Computed values

According to PET-MAD-S 1.6 (machine-learned potential), Nb2GaC MAX phase ((11-20) biaxial strain, ε = +1.2%) (remark: without LO-TO splitting) has a top zone-centre optical mode of 603 1/cm.

According to PET-OMAD-S+D3(BJ) (machine-learned potential), tetragonal Be2SSe (I-42d) (+0.8% uniaxial deformation along [100]) has a cell volume per atom of 15 Å³ per atom.

According to LDA, tetragonal V3Nb (P4/mmm) has a D(E) averaged from about 0.2 eV below to about 0.2 eV above E_F of 1.704 states/eV per atom and a Fermi-surface average of v_F of 3.565 10⁵ m/s.

At the HSE06+D3(BJ) level, monoclinic MgZn2Cl6 (C2/m) (remark: doubtful) shows a reciprocal of the direction-averaged inverse hole effective mass of 1.381 mₑ.

At the HSE level, cubic Ca2FeWO6 (Fm-3m) (remark: doubtful: the run may have ended in a false, metastable or unconverged electronic or spin state) shows a largest local magnetic moment (spin contribution) of 0.001 μB.

At the PET-OMAD-S (machine-learned potential) level, monoclinic NiTi (P21/m) shows a lowest zone-centre optic mode frequency (negative when imaginary) of 156.7 1/cm.

At the evGW@r2SCAN level, B20 RuGe (P213) (+2% uniaxial deformation along [111]) (remark: doubtful) shows a theoretical VBM–CBM gap of 0.3 eV. In experiments on unstrained RuGe (B20 cubic, P213), the band gap is 0.15 eV (ceramic, electrical resistivity).

At the r²SCAN level, orthorhombic GaAlAsSb (Pmm2) ((001) biaxial strain, ε = -1%) shows a lowest zone-centre optic mode frequency (negative when imaginary) of 78.32 1/cm, a directionally averaged lattice thermal conductivity κ_L at room temperature of 39.67 W/(m·K) and a directionally averaged lattice thermal conductivity at room temperature without isotope scattering of 40.39 W/(m·K).